rhombohedral WS2 by rVV10 -> volume 19 Å³/atom [experimental value: volume = 17.74 Å³/atom (diffraction)]
monoclinic ordered GaP0.5Sb0.5 (Cm, No. 8) by DFT-PBEsol -> volume 24 Å³/atom